Computed values

trigonal C2HfSi [P3m1, #156], +1.6% biaxial strain parallel to (0001), zero out-of-plane strain
functional: SevenNet-l3i5+D3(BJ) (machine-learned potential)
strain energy: 7.161 meV per atom
avg. in-plane stress (+ = tension): 5.212 GPa

KSnSb [P63mc]
functional: PBEsol
modulus of rigidity (Hill average): 13.41 GPa
isotropic Young's modulus in the Voigt–Reuss–Hill (VRH) scheme: 33.70 GPa
elastic stiffness coefficient c11: 45.17 GPa
elastic stiffness coefficient c12: 15.61 GPa
elastic stiffness coefficient c13: 14.43 GPa

SiGe [P-6m2], +2.4% biaxial strain in the (0001) plane
functional: PBEsol
elastic stiffness coefficient c44: 42.21 GPa
strain energy: 14.28 meV per atom
avg. in-plane stress (+ = tension): 4.370 GPa
Poisson's ratio (Voigt–Reuss–Hill average): 0.189
polycrystalline longitudinal elastic wave velocity vl: 6.035 km s⁻¹
aggregate shear-wave velocity VS: 3.739 km s⁻¹

δ-hafnium mononitride
functional: PBE
DOS within ~0.2 eV of EF: 0.308 states/eV per atom
mean Fermi velocity ⟨vF⟩: 10.86 10⁵ m/s
modulus of rigidity (Hill average): 155.2 GPa
isotropic Young's modulus in the Voigt–Reuss–Hill (VRH) scheme: 392.0 GPa
elastic stiffness coefficient c11: 584.5 GPa
elastic stiffness coefficient c12: 120.3 GPa
experiment: shear modulus 202 GPa (cubic), Young's modulus 464 GPa (NaCl type), C11 679 GPa (rock salt), C12 119 GPa (rock salt)

Mg3PbS4 [Pm-3m]
functional: LDA
bulk modulus B0: 75 GPa

Al3N2P [P3m1]
functional: PBEsol
electron-phonon resistivity at 300 K: 42.6 μΩ·cm

ScCuAs2 [P4/nmm]
functional: PET-OMAD-S (machine-learned potential)
bulk modulus B0: 99 GPa

Ca2ZnN2 [I4/mmm]
functional: HSE06@PBE
computed smallest valence-to-conduction band gap at the same k-point: 2.040 eV
experiment: smallest direct gap 1.9 eV (crystalline Ca2ZnN2, powder)

trigonal Al3CoTi [P3m1, #156]
functional: EAM (force field)
mean atomic volume: 17.2 Å3/atom

RuZr3N4 [I4/mmm], on the lattice of HfZr3N4
functional: PBE
DOS within ~0.2 eV of EF: 0.459 states/eV per atom

hexagonal lutetium [P63/mmc, #194]
functional: PBEsol
mean atomic volume: 27.6 Å3/atom
experiment: volume 29.50 Å³/atom (diffraction)

GaB2N2P [I-4m2]
functional: MACE-MPA-0 (machine-learned potential)
bulk modulus B0: 168 GPa